Relaxed structures from a DFT study of Co on Pb's site in PbS (Fm-3m)

They can include metastable forms and reference structures, such as a clean host or a free molecule. Learned potentials proposed many of the starting structures, and made any amorphous part.

A periodic cell (CoPb26S27, charge +1, atomic moments summing to 3.5 μB), relaxed in r2SCAN+rVV10:
54
Lattice="8.9129 0 -8.9129 0 8.9129 -8.9129 8.9129 8.9129 0" pbc="T T T"
Pb 11.914 11.87 -17.773
S 8.963 8.908 -15.091
Pb 5.987 8.919 -14.855
S 11.857 11.881 -14.887
S 14.833 14.848 -14.926
Pb 8.972 11.869 -14.835
Pb 11.947 14.856 -14.803
S 8.87 5.93 -11.969
Pb 8.924 8.922 -11.952
S 8.868 11.877 -11.967
Pb 5.985 5.949 -11.851
S 5.892 8.902 -11.941
S 11.84 8.908 -11.882
Pb 5.983 11.89 -11.851
S 14.81 11.861 -11.937
S 11.819 14.852 -11.91
Pb 11.932 5.949 -11.834
Pb 2.982 8.919 -11.849
Pb 11.929 11.889 -11.835
S 8.746 8.92 -9.085
S 8.87 2.176 -8.959
S 5.864 5.925 -8.964
S 5.863 11.869 -8.963
S 8.866 15.66 -8.966
Pb 6.002 2.88 -8.872
S 11.8 5.924 -8.932
Pb 3.006 5.964 -8.859
Pb 14.92 6.05 -8.872
Pb 8.943 6.062 -8.889
S 2.74 8.911 -8.869
Pb 5.878 8.92 -8.914
Pb 11.911 8.916 -8.882
S 14.658 8.907 -8.93
Pb 8.944 11.783 -8.889
S 11.803 11.888 -8.931
Co 0.45 8.916 -8.471
S 5.921 2.961 -6.013
S 2.941 5.935 -5.974
S 8.898 5.924 -6.029
S 5.95 8.905 -5.991
S 8.899 11.892 -6.027
Pb 3.032 2.983 -5.888
Pb 5.997 5.947 -5.905
Pb 0.063 5.969 -5.915
Pb 8.953 8.919 -5.921
S 11.911 8.908 -5.922
Pb 5.999 11.889 -5.909
Pb 3.075 8.919 -5.846
S 8.903 8.911 -3.173
S 2.906 2.964 -2.998
S 5.899 5.939 -3.023
Pb 0.051 2.881 -2.918
Pb 8.966 6.052 -2.915
Pb 6.017 8.92 -2.906

A periodic cell (CoPb26S27, charge +3, atomic moments summing to 1.5 μB), relaxed in r2SCAN+rVV10:
54
Lattice="8.9129 0 -8.9129 0 8.9129 -8.9129 8.9129 8.9129 0" pbc="T T T"
Pb 14.922 14.917 -17.816
S 8.927 8.913 -15.405
Pb 14.844 11.887 -14.866
S 14.882 14.867 -14.901
S 11.897 11.884 -14.847
Pb 5.965 5.947 -11.867
S 8.893 5.97 -11.866
S 5.957 8.907 -11.877
Pb 8.932 8.918 -11.892
Pb 5.953 11.889 -11.88
Pb 11.882 11.888 -11.899
S 14.86 11.864 -11.888
S 11.846 14.867 -11.864
S 11.83 8.913 -11.838
S 8.902 11.839 -11.842
Pb 8.93 14.918 -11.82
S 8.92 2.384 -8.913
Pb 5.987 2.927 -8.914
Pb 2.931 5.989 -8.92
S 5.969 5.97 -8.942
Pb 8.927 5.986 -8.903
S 11.838 5.983 -8.905
S 2.437 8.914 -8.906
Pb 5.941 8.917 -8.899
S 8.916 8.913 -8.92
Pb 11.891 8.911 -8.932
S 15.398 8.911 -8.929
S 5.992 11.84 -8.932
Pb 8.905 11.847 -8.928
S 11.861 11.854 -8.894
S 8.911 15.44 -8.922
Pb 5.952 0.001 -5.954
Pb 8.899 2.91 -6.015
S 5.983 2.96 -5.972
Pb 11.877 5.939 -5.956
S 8.926 5.985 -5.994
Pb 2.929 8.912 -5.992
S 5.999 8.912 -6.002
S 11.873 8.918 -5.963
S 8.937 11.853 -5.971
Pb 11.868 11.882 -5.965
Pb 8.913 14.899 -5.989
Pb 5.949 5.939 -5.935
S 2.971 5.96 -5.949
Pb 8.898 8.911 -5.936
Pb 2.968 0.002 -2.965
Pb 2.986 5.94 -2.97
S 5.932 5.941 -2.989
Pb 0.007 2.929 -2.932
S 2.949 2.959 -2.936
Pb 5.991 8.914 -2.925
S 8.902 8.912 -2.443
Co 0.001 0 -0.003
Pb 2.908 2.91 -0.02

A periodic cell (CoPb26S27, charge -1, atomic moments summing to 1.9 μB), relaxed in r2SCAN+rVV10 with forces of up to 0.12 eV/Å left:
54
Lattice="8.9129 0 -8.9129 0 8.9129 -8.9129 8.9129 8.9129 0" pbc="T T T"
Pb 11.857 11.869 -17.798
Pb 14.904 14.921 -17.799
Pb 8.935 6.003 -14.857
Pb 6.006 8.918 -14.877
Pb 11.856 8.909 -14.866
Pb 8.943 11.845 -14.854
S 11.834 11.878 -14.897
S 14.817 14.856 -14.872
Pb 11.92 14.848 -14.849
S 8.9 8.928 -14.747
Pb 5.989 5.942 -11.863
S 8.897 5.916 -11.916
S 5.946 8.905 -11.897
Pb 8.912 8.912 -11.899
S 11.904 8.888 -11.938
S 8.889 11.87 -11.906
Pb 11.926 11.87 -11.861
S 14.83 11.881 -11.907
S 11.888 14.811 -11.948
Pb 8.98 14.852 -11.853
Pb 11.899 17.783 -11.873
Pb 8.952 2.958 -11.777
Pb 14.886 8.91 -11.825
Pb 5.991 11.875 -11.831
Co 9.628 17.145 -9.66
S 11.863 5.9 -8.952
S 11.829 11.855 -8.955
Pb 6.021 2.949 -8.868
S 8.873 3.118 -8.925
Pb 2.992 5.939 -8.918
S 5.922 5.94 -8.934
Pb 8.933 5.93 -8.888
S 2.81 8.886 -8.931
Pb 5.949 8.932 -8.9
Pb 11.906 8.908 -8.894
S 14.733 8.921 -8.922
S 5.878 11.906 -8.937
Pb 8.927 11.889 -8.858
S 8.889 15.064 -8.934
S 8.778 9.05 -8.799
S 5.9 2.981 -5.966
S 2.934 5.926 -5.997
S 8.882 5.948 -5.972
S 11.864 8.897 -5.98
S 8.871 11.919 -5.953
Pb 3 2.95 -5.916
Pb 5.992 5.963 -5.927
S 5.899 8.918 -5.937
Pb 8.929 8.926 -5.94
Pb 5.982 11.881 -5.913
S 2.945 2.93 -3.008
S 5.939 5.932 -2.985
Pb 3.001 5.931 -2.943
S 8.9 8.908 -2.832

A periodic cell (CoPb26S27, charge -3), relaxed in r2SCAN+rVV10 with forces of up to 0.11 eV/Å left:
54
Lattice="8.9129 0 -8.9129 0 8.9129 -8.9129 8.9129 8.9129 0" pbc="T T T"
Pb 8.926 6.033 -14.885
S 11.862 11.875 -14.909
S 14.852 14.838 -14.835
S 8.898 8.949 -14.683
S 11.99 8.87 -11.988
S 12.03 14.715 -12.023
Pb 6.014 5.93 -11.888
S 8.955 5.853 -11.936
S 6.045 8.917 -11.892
Pb 8.917 8.912 -11.865
Pb 11.897 11.82 -11.895
S 14.914 11.888 -11.87
Pb 8.958 2.923 -11.783
Pb 14.906 8.897 -11.806
S 8.97 11.818 -11.836
Pb 5.966 11.874 -11.849
Pb 9.024 14.965 -11.76
Pb 11.773 17.666 -11.782
Co 9.823 16.975 -9.85
S 11.837 11.812 -8.971
Pb 11.75 14.963 -9.036
Pb 5.947 2.957 -8.9
S 8.855 3.15 -8.857
S 11.941 5.842 -8.949
S 5.99 5.942 -8.891
Pb 8.894 5.975 -8.899
Pb 14.886 6.031 -8.921
S 2.718 8.89 -8.902
Pb 5.832 8.945 -8.907
Pb 11.862 8.906 -8.923
S 14.673 8.939 -8.895
S 5.894 11.926 -8.895
Pb 8.885 11.98 -8.876
S 8.897 15.166 -8.898
S 8.685 9.135 -8.697
Pb 5.957 0.014 -5.957
S 2.969 5.911 -5.963
Pb 11.885 5.925 -6.016
S 8.911 5.953 -5.99
Pb 2.898 8.891 -6.004
S 11.894 8.901 -6.046
Pb 11.86 11.867 -5.963
S 5.917 2.991 -5.919
Pb 8.908 2.959 -5.949
Pb 5.95 5.98 -5.949
S 5.916 8.921 -5.912
Pb 5.944 11.876 -5.943
S 8.888 11.938 -5.889
Pb 8.907 8.952 -5.843
S 3.024 2.935 -3.025
Pb 3.001 5.926 -3.002
S 5.969 5.926 -2.948
S 8.899 8.895 -2.751
Pb 2.87 2.91 -0.04

A periodic cell (CoPb26S27, charge -2, atomic moments summing to 1.5 μB), relaxed in r2SCAN+rVV10:
54
Lattice="8.9129 0 -8.9129 0 8.9129 -8.9129 8.9129 8.9129 0" pbc="T T T"
Pb 11.855 11.855 -17.817
Pb 14.917 14.921 -17.813
Pb 8.942 5.992 -14.872
Pb 6.006 8.92 -14.885
Pb 8.936 11.843 -14.859
S 11.829 11.866 -14.91
Pb 11.916 14.84 -14.873
S 14.823 14.845 -14.877
S 8.903 8.927 -14.746
S 11.911 14.794 -11.966
Pb 6.006 5.931 -11.869
S 8.91 5.902 -11.927
S 5.965 8.899 -11.906
Pb 8.923 8.901 -11.898
S 11.927 8.875 -11.946
Pb 11.931 11.843 -11.87
S 8.9 11.865 -11.9
S 14.845 11.876 -11.917
Pb 11.894 17.778 -11.878
Pb 8.967 2.936 -11.783
Pb 5.988 11.877 -11.837
Pb 8.969 14.846 -11.85
Co 9.705 17.16 -9.667
S 11.87 5.892 -8.97
S 5.882 11.897 -8.951
S 11.831 11.857 -8.969
S 8.896 15.104 -8.952
Pb 6.016 2.943 -8.867
S 8.864 3.113 -8.915
S 5.919 5.933 -8.938
Pb 8.932 5.926 -8.901
S 2.839 8.884 -8.923
Pb 5.941 8.933 -8.899
Pb 11.909 8.902 -8.905
S 14.746 8.915 -8.926
Pb 8.925 11.912 -8.862
Pb 11.889 14.841 -8.915
S 8.801 9.055 -8.798
S 5.895 2.974 -5.976
S 2.933 5.919 -5.995
S 8.878 5.951 -5.972
Pb 2.948 8.896 -5.958
S 11.877 8.89 -5.981
Pb 2.998 2.956 -5.925
Pb 5.972 5.963 -5.923
S 5.913 8.903 -5.945
Pb 8.928 8.927 -5.925
Pb 5.977 11.873 -5.915
S 8.863 11.92 -5.948
S 2.958 2.938 -3.025
Pb 2.998 5.933 -2.955
S 5.935 5.928 -2.992
Pb 5.981 8.9 -2.919
S 8.908 8.884 -2.811

A periodic cell (CoPb26S27, atomic moments summing to 2.7 μB), relaxed in r2SCAN+rVV10 with forces of up to 0.12 eV/Å left:
54
Lattice="8.9129 0 -8.9129 0 8.9129 -8.9129 8.9129 8.9129 0" pbc="T T T"
Pb 11.907 11.863 -17.774
Pb 14.974 14.961 -17.789
S 8.938 8.91 -15.04
Pb 5.993 8.918 -14.86
S 11.846 11.877 -14.901
S 14.827 14.851 -14.935
Pb 8.975 11.867 -14.841
Pb 11.942 14.875 -14.803
S 8.858 5.941 -11.958
S 8.856 11.854 -11.963
S 14.793 11.853 -11.953
S 5.887 8.905 -11.947
Pb 8.931 8.921 -11.935
S 11.852 8.905 -11.91
S 11.809 14.851 -11.914
Pb 5.995 5.948 -11.838
Pb 11.929 5.953 -11.831
Pb 2.98 8.918 -11.841
Pb 5.994 11.892 -11.838
Pb 11.924 11.886 -11.833
Pb 8.96 14.958 -11.774
S 8.772 8.93 -9.062
S 8.861 2.257 -8.973
S 5.872 5.939 -8.971
S 5.867 11.857 -8.973
S 8.862 15.569 -8.972
Pb 6.061 2.876 -8.873
S 11.778 5.943 -8.945
Pb 3.001 5.978 -8.861
Pb 8.942 6.075 -8.891
S 2.792 8.91 -8.892
Pb 5.898 8.922 -8.907
Pb 11.913 8.918 -8.869
S 14.698 8.908 -8.939
Pb 8.945 11.795 -8.887
S 11.776 11.873 -8.943
Co 0.465 8.912 -8.455
S 8.883 5.945 -6.054
S 8.886 11.871 -6.056
S 5.914 2.956 -6.02
S 2.93 5.937 -5.991
S 5.922 8.905 -5.973
Pb 3.029 2.963 -5.889
Pb 0.062 5.975 -5.921
Pb 6.005 5.951 -5.906
Pb 3.062 8.92 -5.859
Pb 8.967 8.918 -5.925
S 11.887 8.907 -5.944
Pb 6.003 11.888 -5.912
S 8.89 8.908 -3.134
S 2.897 2.957 -3.002
S 5.88 5.946 -3.039
Pb 0.051 2.881 -2.862
Pb 6.008 8.914 -2.91

A periodic cell (CoPb26S27, charge +2, atomic moments summing to 4.2 μB), relaxed in r2SCAN+rVV10 with forces of up to 0.11 eV/Å left:
54
Lattice="8.9129 0 -8.9129 0 8.9129 -8.9129 8.9129 8.9129 0" pbc="T T T"
Pb 11.904 11.877 -17.786
S 8.987 8.91 -15.084
S 11.855 11.859 -14.886
S 14.837 14.877 -14.915
Pb 5.981 8.921 -14.844
Pb 8.958 11.876 -14.843
Pb 14.889 11.897 -14.824
Pb 11.929 14.833 -14.817
S 8.88 5.948 -11.966
S 8.882 11.869 -11.966
Pb 5.973 5.937 -11.863
Pb 2.999 8.919 -11.853
S 5.907 8.907 -11.927
Pb 8.935 8.922 -11.93
S 11.863 8.913 -11.898
Pb 5.979 11.903 -11.86
Pb 11.925 11.897 -11.856
S 14.826 11.857 -11.917
S 11.83 14.875 -11.905
S 8.76 8.909 -9.07
S 8.863 2.152 -8.97
S 5.867 5.948 -8.953
S 5.866 11.87 -8.952
S 8.871 15.673 -8.965
Pb 2.987 5.949 -8.88
S 11.811 5.944 -8.935
Pb 14.891 6.035 -8.884
Pb 8.924 6.051 -8.908
Pb 5.9 8.921 -8.904
Pb 11.911 8.912 -8.882
S 14.654 8.909 -8.896
Pb 8.924 11.771 -8.909
Pb 14.889 11.8 -8.878
S 11.81 11.874 -8.931
S 2.745 8.91 -8.844
Co 0.454 8.916 -8.467
S 5.93 2.953 -5.998
S 8.896 5.945 -6.023
S 2.939 5.965 -5.976
S 5.934 8.912 -5.97
S 8.901 11.873 -6.023
Pb 3.029 2.992 -5.895
Pb 5.977 5.931 -5.911
Pb 0.038 5.952 -5.936
Pb 8.949 8.91 -5.92
S 11.902 8.908 -5.928
Pb 3.083 8.918 -5.838
S 8.939 8.909 -3.176
S 2.921 2.954 -2.987
S 5.91 5.957 -3.008
Pb 3.013 5.935 -2.945
Pb 8.951 6.035 -2.94
Pb 6.043 8.92 -2.881
Pb 8.956 11.799 -2.941

A periodic cell (CoPb26S27, charge +1, atomic moments summing to 3.5 μB), relaxed in r2SCAN+rVV10 with forces of up to 0.14 eV/Å left:
54
Lattice="8.9129 0 -8.9129 0 8.9129 -8.9129 8.9129 8.9129 0" pbc="T T T"
Pb 6 8.907 -14.891
Pb 8.935 11.791 -14.856
S 11.857 11.878 -14.876
S 14.846 14.836 -14.912
Pb 8.945 6.01 -14.841
Pb 11.924 14.854 -14.835
S 8.913 8.899 -14.717
Pb 5.968 5.937 -11.859
S 8.87 5.916 -11.895
Pb 11.911 5.948 -11.858
Pb 3.04 8.905 -11.933
S 5.952 8.894 -11.91
Pb 8.923 8.904 -11.905
S 11.907 8.9 -11.949
Pb 14.826 8.909 -11.872
Pb 5.96 11.874 -11.862
S 8.87 11.898 -11.89
Pb 11.899 11.856 -11.864
S 14.82 11.875 -11.916
S 11.825 14.826 -11.892
Pb 8.947 14.9 -11.818
S 5.898 5.918 -8.953
S 2.783 8.893 -8.971
S 8.894 2.219 -8.938
S 11.797 5.901 -8.919
Pb 2.977 5.974 -8.893
Pb 14.93 6.047 -8.896
Pb 5.88 8.907 -8.901
Pb 11.903 8.903 -8.906
S 14.691 8.897 -8.94
Pb 8.903 11.727 -8.851
Pb 2.963 11.826 -8.909
Pb 14.899 11.78 -8.903
S 5.923 11.864 -8.948
S 11.828 11.872 -8.914
S 8.882 15.592 -8.936
Pb 8.915 6.064 -8.842
S 8.763 8.898 -8.787
S 5.935 2.962 -5.994
S 2.941 5.919 -5.967
S 8.897 5.936 -5.976
S 5.921 8.901 -5.95
S 11.864 8.904 -5.974
S 8.9 11.862 -5.973
Pb 3 2.96 -5.926
Pb 5.962 5.96 -5.916
Pb 2.975 8.9 -5.923
Pb 8.928 8.903 -5.885
Pb 5.958 11.853 -5.931
S 2.915 2.97 -2.975
S 5.902 5.916 -3.006
Pb 0.024 2.913 -2.918
S 8.931 8.908 -2.825
Co 9.362 8.904 -0.489

A periodic cell (CoPb26S27, charge -1, atomic moments summing to 2 μB), relaxed in r2SCAN+rVV10 with forces of up to 0.12 eV/Å left:
54
Lattice="8.9129 0 -8.9129 0 8.9129 -8.9129 8.9129 8.9129 0" pbc="T T T"
Pb 11.905 11.859 -17.773
S 8.869 8.913 -15.002
Pb 5.997 8.92 -14.865
S 11.835 11.874 -14.909
S 14.821 14.848 -14.934
Pb 8.975 11.863 -14.844
Pb 11.931 14.882 -14.815
S 11.857 8.905 -11.95
S 8.857 5.944 -11.935
S 5.891 8.906 -11.941
Pb 8.935 8.92 -11.927
S 8.857 11.857 -11.949
S 14.798 11.866 -11.946
S 11.808 14.846 -11.922
Pb 6.001 5.958 -11.833
Pb 11.931 5.957 -11.825
Pb 2.972 8.918 -11.836
Pb 5.999 11.878 -11.835
Pb 11.931 11.881 -11.827
Pb 8.963 2.887 -11.736
Pb 8.96 14.956 -11.735
S 5.896 5.944 -8.977
S 11.782 5.945 -8.958
S 2.834 8.911 -8.96
S 8.783 8.931 -9.05
S 5.884 11.854 -8.976
S 11.774 11.867 -8.958
S 8.889 2.321 -8.945
Pb 6.095 2.889 -8.872
Pb 2.996 5.984 -8.86
Pb 8.951 6.042 -8.878
Pb 5.909 8.918 -8.901
Pb 11.9 8.919 -8.879
S 14.697 8.905 -8.938
Pb 8.954 11.824 -8.877
Pb 6.099 14.955 -8.874
S 8.901 15.481 -8.934
Co 0.489 8.907 -8.433
S 8.874 11.868 -6.055
S 5.905 2.963 -6.02
S 2.923 5.937 -5.996
S 8.874 5.945 -6.048
S 5.881 8.905 -5.97
S 11.843 8.906 -5.987
Pb 3.017 2.956 -5.904
Pb 0.063 5.985 -5.928
Pb 6.011 5.957 -5.907
Pb 2.994 8.921 -5.93
Pb 8.956 8.917 -5.933
Pb 6.009 11.882 -5.904
S 8.892 8.906 -3.134
S 2.897 2.963 -3.012
S 5.886 5.946 -3.033
Pb 6.005 8.92 -2.918

A periodic cell (CoPb26S27, charge +1, atomic moments summing to 3.5 μB), relaxed in r2SCAN+rVV10:
54
Lattice="8.9129 0 -8.9129 0 8.9129 -8.9129 8.9129 8.9129 0" pbc="T T T"
Pb 8.946 5.984 -14.853
Pb 6.024 8.912 -14.901
Pb 8.94 11.816 -14.865
S 11.859 11.89 -14.885
S 14.846 14.854 -14.895
S 8.924 8.909 -14.783
Pb 11.878 8.906 -14.837
Pb 11.927 14.849 -14.848
Pb 5.981 5.936 -11.887
S 8.896 5.91 -11.914
Pb 3.038 8.894 -11.923
S 5.944 8.899 -11.917
Pb 8.914 8.904 -11.932
S 11.894 8.901 -11.92
Pb 5.972 11.868 -11.867
S 8.884 11.891 -11.912
Pb 11.912 11.866 -11.867
S 14.83 11.884 -11.92
Pb 8.938 14.828 -11.914
S 11.859 14.838 -11.91
Pb 8.936 2.93 -11.815
Pb 14.853 8.906 -11.844
Co 9.394 17.399 -9.393
Pb 6.009 2.917 -8.892
S 8.897 3.047 -8.948
Pb 3.033 5.912 -8.894
S 5.938 5.926 -8.947
Pb 8.945 5.874 -8.905
S 11.885 5.88 -8.941
Pb 14.881 5.993 -8.911
S 2.685 8.863 -8.936
Pb 5.971 8.936 -8.896
Pb 11.947 8.909 -8.886
S 14.775 8.908 -8.942
Pb 2.96 11.848 -8.887
Pb 8.915 11.848 -8.859
S 5.903 11.904 -8.948
S 11.837 11.862 -8.935
S 8.909 15.235 -8.931
S 8.795 9.048 -8.791
S 5.927 2.984 -5.986
S 2.956 5.921 -5.968
S 8.9 5.938 -5.965
S 5.931 8.916 -5.963
S 11.878 8.905 -5.965
S 8.891 11.913 -5.966
Pb 3.007 2.955 -5.924
Pb 5.97 5.953 -5.931
Pb 8.925 8.925 -5.95
Pb 5.974 11.867 -5.925
S 2.936 2.963 -2.99
Pb 2.998 5.93 -2.959
S 5.919 5.92 -3.001
S 8.917 8.89 -2.684

A periodic cell (CoPb63S64, charge -1, atomic moments summing to 1.9 μB), relaxed in r2SCAN+rVV10:
128
Lattice="-11.8838 0 11.8838 0 11.8838 11.8838 -11.8838 11.8838 0" pbc="T T T"
Pb -2.912 2.932 0.033
Pb -5.922 5.941 0.029
Pb -5.934 2.98 2.998
S -2.969 2.985 3.002
Pb -8.917 5.959 2.994
S -5.942 5.956 3
Pb -2.963 5.951 2.999
S -8.914 8.931 2.988
Pb -5.941 8.933 2.994
Pb -11.873 8.992 2.963
Pb -14.8 11.896 2.953
Pb -8.977 11.888 2.961
Pb -11.881 14.816 2.951
S -11.887 11.899 3.081
Pb -11.88 11.895 5.93
Pb -8.915 2.976 5.977
S -5.94 2.984 5.972
Pb -11.879 5.953 5.971
S -8.908 5.95 5.967
Pb -5.934 5.952 5.969
S -2.968 5.956 5.974
Pb -14.836 8.928 5.965
S -11.876 8.927 5.966
Pb -8.912 8.93 5.966
S -5.934 8.924 5.966
Pb -2.958 8.933 5.978
Pb -17.811 11.895 5.961
S -14.864 11.898 5.972
S -8.912 11.892 5.968
Pb -5.938 11.895 5.971
Pb -14.847 14.865 5.97
S -11.882 14.88 5.967
Pb -8.911 14.853 5.963
Pb -11.879 17.825 5.958
S -8.915 2.975 8.947
Pb -14.836 5.946 8.947
Pb -8.913 5.948 8.948
S -11.877 5.957 8.947
S -5.936 5.951 8.94
Pb -17.806 8.917 8.934
S -14.841 8.925 8.94
Pb -11.876 8.926 8.945
S -8.902 8.919 8.932
Pb -5.93 8.93 8.947
S -2.957 8.931 8.947
S -17.822 11.889 8.947
Pb -14.849 11.897 8.94
Pb -8.91 11.893 8.944
S -5.941 11.893 8.944
S -14.858 14.875 8.943
Pb -11.879 14.865 8.941
S -8.909 14.859 8.94
Pb -5.928 14.853 8.946
Pb -8.901 17.823 8.935
Pb -11.87 2.944 9.012
Pb -20.804 11.87 8.954
S -11.888 11.904 9.02
Pb -2.927 11.889 9.012
Pb -17.826 14.861 8.951
Pb -14.844 17.844 8.951
S -11.874 17.839 8.951
Pb -8.976 2.943 11.905
S -11.883 3.064 11.912
Pb -11.876 5.912 11.912
S -14.865 5.952 11.916
S -8.914 5.956 11.908
Pb -20.797 8.933 11.888
S -17.817 8.931 11.903
Pb -14.845 8.922 11.914
Pb -8.909 8.925 11.91
S -5.935 8.928 11.906
S -11.883 9.001 11.913
Pb -2.927 8.994 11.908
S -20.979 11.896 11.906
Pb -17.818 11.887 11.903
S -14.945 11.9 11.917
Pb -11.877 11.895 11.91
S -8.988 11.902 11.915
Pb -5.896 11.894 11.915
S -3.05 11.897 11.918
S -17.83 14.874 11.913
Pb -14.865 14.883 11.919
Pb -8.905 14.864 11.914
S -5.936 14.88 11.914
S -11.887 14.958 11.915
Pb -17.819 17.837 11.912
S -14.858 17.847 11.915
Pb -11.868 17.836 11.902
S -8.917 17.838 11.905
S -11.876 20.985 11.905
S -11.883 5.954 14.898
S -14.856 8.927 14.889
Pb -11.879 8.921 14.88
S -8.908 8.925 14.871
S -17.835 11.898 14.888
Pb -14.864 11.9 14.9
Pb -8.905 11.896 14.883
S -5.941 11.898 14.896
S -20.799 14.869 14.884
Pb -17.83 14.859 14.876
S -14.857 14.874 14.892
Pb -11.883 14.882 14.901
S -8.91 14.873 14.889
Pb -20.796 17.829 14.869
S -17.825 17.839 14.883
Pb -14.843 17.848 14.878
S -11.883 17.847 14.891
Pb -17.814 20.811 14.87
S -14.852 20.814 14.884
S -11.887 11.9 14.975
S -11.873 8.931 17.847
S -8.916 11.889 17.849
S -20.791 17.832 17.847
Pb -17.813 17.829 17.848
Pb -20.784 20.801 17.839
S -17.815 20.806 17.846
S -14.856 11.897 17.866
Pb -11.869 11.887 17.852
S -17.823 14.867 17.854
Pb -14.841 14.859 17.867
S -11.881 14.873 17.861
S -14.851 17.839 17.857
S -14.852 14.869 20.832
S -17.817 17.832 20.823
Pb -23.737 20.817 20.834
S -20.766 20.783 20.794
S -11.88 11.898 21.007
Co -23.065 23.071 23.089

A periodic cell (CoPb63S64, atomic moments summing to 2.7 μB), relaxed in r2SCAN+rVV10:
128
Lattice="-11.8838 0 11.8838 0 11.8838 11.8838 -11.8838 11.8838 0" pbc="T T T"
Pb -2.881 2.879 0.037
Pb -5.909 5.938 0.027
Pb -8.933 8.959 0.038
Co -11.391 11.891 0.5
S -11.837 11.892 2.82
Pb -5.912 2.975 2.998
S -2.946 2.972 2.988
Pb -8.888 5.949 3.001
S -5.922 5.949 2.995
Pb -2.946 5.944 2.997
S -8.896 8.926 2.993
Pb -5.915 8.916 3.004
Pb -11.852 8.959 2.958
Pb -14.817 11.892 2.961
Pb -8.847 11.891 3.043
S -11.865 8.924 5.936
S -11.865 14.861 5.936
Pb -8.893 2.975 5.978
S -5.925 2.98 5.967
Pb -11.863 5.939 5.981
S -8.896 5.949 5.968
Pb -5.915 5.95 5.976
S -2.951 5.95 5.966
Pb -14.833 8.923 5.963
Pb -8.886 8.916 5.974
S -5.923 8.919 5.968
Pb -2.944 8.923 5.983
Pb -17.802 11.891 5.973
S -14.843 11.892 5.956
Pb -11.855 11.892 5.995
S -8.902 11.892 5.976
Pb -5.899 11.891 5.992
Pb -14.833 14.861 5.964
Pb -11.863 17.845 5.981
S -11.879 11.893 8.848
S -8.903 2.971 8.944
Pb -14.829 5.937 8.945
S -11.866 5.949 8.939
Pb -8.894 5.943 8.944
S -5.925 5.951 8.94
Pb -17.811 8.922 8.941
S -14.843 8.916 8.932
Pb -11.866 8.9 8.903
S -8.896 8.916 8.938
Pb -5.907 8.923 8.947
S -2.948 8.931 8.942
S -17.822 11.892 8.933
Pb -14.852 11.892 8.924
Pb -8.886 11.892 8.945
S -5.923 11.892 8.925
Pb -17.811 14.861 8.942
S -14.843 14.869 8.932
Pb -11.866 14.885 8.902
S -8.896 14.868 8.938
Pb -14.83 17.847 8.944
S -11.866 17.836 8.939
Pb -8.894 17.841 8.944
Pb -11.853 2.879 9.01
Pb -20.814 11.891 8.957
Pb -2.914 11.892 8.977
S -11.86 2.308 11.915
S -14.835 5.948 11.909
Pb -11.86 6.021 11.914
S -8.917 5.958 11.91
S -11.873 8.833 11.901
S -17.839 8.924 11.91
Pb -14.872 8.9 11.91
Pb -8.855 8.915 11.913
S -5.906 8.918 11.909
S -20.954 11.892 11.937
Pb -17.778 11.891 11.921
S -14.925 11.892 11.901
Pb -11.855 11.892 11.92
S -9.01 11.892 11.905
Pb -5.899 11.891 11.916
S -3.089 11.892 11.914
Pb -20.817 14.824 11.922
S -17.838 14.86 11.91
Pb -14.872 14.885 11.91
Pb -8.855 14.869 11.913
S -5.906 14.866 11.91
S -11.873 14.952 11.901
Pb -17.793 17.845 11.911
S -14.835 17.836 11.909
Pb -11.86 17.764 11.913
S -8.917 17.827 11.91
Pb -14.765 20.906 11.922
S -11.861 21.475 11.914
S -11.87 11.892 14.765
Pb -23.736 14.824 14.842
S -11.864 5.958 14.858
S -14.836 8.917 14.879
Pb -11.861 8.915 14.92
S -8.893 8.921 14.881
S -17.797 11.892 14.875
Pb -14.829 11.892 14.888
Pb -8.888 11.892 14.888
S -5.922 11.892 14.878
S -20.78 14.858 14.877
Pb -17.799 14.867 14.888
S -14.836 14.867 14.879
Pb -11.861 14.868 14.919
S -8.893 14.863 14.881
Pb -20.772 17.834 14.885
S -17.806 17.834 14.879
Pb -14.83 17.84 14.88
S -11.864 17.826 14.858
Pb -17.796 20.808 14.882
S -14.829 20.813 14.872
S -17.808 20.804 17.85
S -11.865 8.919 17.869
S -14.851 11.892 17.853
Pb -11.858 11.892 17.875
S -8.898 11.892 17.853
Pb -20.77 14.867 17.858
S -17.807 14.864 17.851
Pb -14.827 14.86 17.867
S -11.865 14.866 17.869
S -20.78 17.835 17.851
Pb -17.798 17.833 17.86
S -14.835 17.834 17.85
Pb -20.777 20.808 17.862
S -11.864 11.892 20.685
Pb -17.791 14.86 20.831
S -14.832 14.854 20.826
S -17.809 17.833 20.824
S -20.787 20.813 20.828
Pb -23.737 20.905 20.894
